First-principles data

We ran r²SCAN on the (100) surface plane of orthorhombic Ti2NbHfO8 (Cmmm, #65) (9.9 Å film) and found that its work function Φ is 4.41 eV.

When the In_V defect in A15 SnV3 (1 in 24) is calculated with HSE06 (remark: doubtful: the cell isn't fully relaxed), the D(E) averaged from about 0.4 eV below to about 0.4 eV above EF is 0.594 states/eV per atom.

When GeSiC3 (Cm) is calculated with LDA, the D(E) averaged from about 0.4 eV below to about 0.4 eV above EF is 0.092 states/eV per atom.

We ran r2SCAN+rVV10 on the (110) surface plane of monoclinic FeRuP4 (P2/m, #10) (9.7 Å film) and found that its work function Φ is 5.06 eV.

When the (010) surface of FrZnI3 (Cmc21) (14.7 Å film) is calculated with r²SCAN, the valence band maximum below the vacuum level is 6.19 eV.

We ran HSE06 on orthorhombic In3AuSr (Fmm2, #42) and found that its computed band-gap energy is 0.00 eV.

When the (100) surface of Rb2VCl3F (Immm) (10.5 Å film) is calculated with HSE06 (remark: not the ground state), the computed band-gap energy is 2.70 eV.

When tetragonal CuRh2Mo (I4/mmm, #139) is calculated with r²SCAN, the D(E) averaged from about 0.2 eV below to about 0.2 eV above EF is 0.520 states/eV per atom and the average band velocity magnitude at EF is 5.078 10⁵ m/s.

We ran r²SCAN on the He_i^0 defect in cubic VRb2Br6 (Fm-3m, #225) (36-atom cell) and found that its D(E) averaged from about 0.4 eV below to about 0.4 eV above EF is 0.438 states/eV per atom, its spin polarization around the Fermi energy is 96.86 %, its net spin magnetic moment per cell is 4.002 μ_B and its largest atomic spin magnetic moment is 1.228 μ_B.

When the (001) surface of Ni4Cu4Zn (I4/mmm) (5.3 Å film) is calculated with HSE06 (remark: doubtful: it includes the strain energy of another functional's geometry), the specific surface energy is 1.77 J/m^2.

We ran mBEEF on the (101) surface plane of tetragonal Al4Co5Ta (P4/mmm, #123) (8.2 Å film) (remark: doubtful: it includes the strain energy of another functional's geometry) and found that its specific surface energy is 2.67 J/m^2.

When Ta3IrRu3Al (I4mm) is calculated with PET-OMat-S (machine-learned potential), the Debye temperature ΘD from the average sound velocity is 305.2 K.

We ran HISS on a sheet of ZnLiCl3 and found that its valence band maximum below the vacuum level is 9.41 eV.

When Co substituting for V in CaV2O4 (I41/amd) (1 in 8) is calculated with r²SCAN, the lattice parameter a is 6.212 Å, the unit-cell parameter c is 8.691 Å, the average bond length at the dopant site (6 nearest neighbors) is 2.149 Å and the change in cell volume per atom is 0.217 %.

We ran DD-RSH-CAM on the Cd_Mg defect (site 2 of 2) in β-MoMgO4 (1 in 8) and found that its computed widest band gap in the vicinity of the Fermi level is 7.451 eV and its computed HOMO-LUMO gap is 7.451 eV. In the lab, MoMgO4 (C2/m) shows an optical gap of 4.97 eV (the energy at which the edge's Urbach tails converge, from 100 to 500 K, by optical absorption, on a single crystal).

We ran r²SCAN on monoclinic PtPdCs4Te4 (C2/m, #12) and found that its average distance from Pd to its 4 nearest neighbors is 2.675 Å and its average distance from Pt to its 4 nearest neighbors is 2.667 Å.

When the (11-20) surface of InGaO2 (R-3m) (4.5 Å film) is calculated with HISS (remark: doubtful), the computed min. direct gap is 0.218 eV.

When tetragonal TiCa2GeO6 (I4/m, #87) is calculated with GGA-PBEsol, the volume per atom is 10.7 Å3/atom.

When Mg2La3Cd (Amm2) is calculated with SCAN, the D(E) averaged from about 0.4 eV below to about 0.4 eV above EF is 0.937 states/eV per atom.

When Fe substituting for Al (11-fold site) in Cu2Al3 (P-3m1) (1 in 18) is calculated with r²SCAN, the lattice parameter a is 4.111 Å, the unit-cell parameter c is 4.931 Å, the average bond length at the dopant site (11 nearest neighbors) is 2.656 Å and the change in cell volume per atom is -0.661 %.

When the V_Sc^0 defect (site 1 of 4) in monoclinic AlInSc4N6 (Pm, #6) (24-atom cell, from the pure elements) is calculated with optB88-vdW (remark: doubtful: it includes the strain energy of another functional's geometry), the defect formation energy is 9.15 eV.

When FrKCl2 (R-3m) is calculated with r²SCAN, the ΔEf is -2.18 eV per atom.

When the S_As defect in tetragonal Ag4BaAs2 (P4_2/mnm, #136) (1 in 8) is calculated with r²SCAN, the ΔE_sub is -0.78 eV.

We ran r²SCAN on orthorhombic Bi3Mg3Ga2 (Fmmm, #69) and found that its average distance from Mg to its 12 nearest neighbors is 3.287 Å.

We ran r2SCAN+D3(BJ)-ATM on a sheet of Hf3PtS4Te4 (P2/m) (1 layer) and found that its D(E) averaged from about 0.2 eV below to about 0.2 eV above EF is 0.278 states/eV per atom.

When B substituting for P in CePdP (P63/mmc) (1 in 8) is calculated with GGA-PBEsol (remark: doubtful: the average over energy may be far from the value at the Fermi level itself, and can even change the other way), the spin polarization around the Fermi energy is 54.13 %.

We ran BEEF-vdW on a (010) film of Sn2Al2GaRhSc3 (about 12 Å thick ({10-10} on the underlying hexagonal axes)) and found that its work function Φ is 3.92 eV.

When Ca2BiF (P21/c) is calculated with LDA, the computed band-gap energy is 0.88 eV.

We ran GGA-PBEsol on the Co_Ru defect (site 2 of 2) in orthorhombic Ru2Si (Pnma, #62) (1 in 16) and found that its lattice parameter a is 5.250 Å, its b is 3.961 Å, its unit-cell parameter c is 7.346 Å, its average bond length at the dopant site (13 nearest neighbors) is 2.639 Å and its change in cell volume per atom is -0.977 %.

We ran HSE06 on the (110) surface plane of B2 IrSc (Pm-3m, #221) (13.5 Å film) (remark: doubtful: it includes the strain energy of another functional's geometry) and found that its specific surface energy is 2.15 J/m^2.

We ran GGA-PBEsol on orthorhombic NbTaTi4P2 (Amm2, #38) and found that its longitudinal sound velocity vl (polycrystalline) is 6.516 km s⁻¹, its polycrystalline transverse sound velocity is 3.604 km s⁻¹ and its Debye temperature ΘD from the average sound velocity is 483.4 K.

When the (100) surface plane of orthorhombic Ga2InZnBa (Imm2, #44) (11.3 Å film) is calculated with r²SCAN, the work function Φ is 3.48 eV.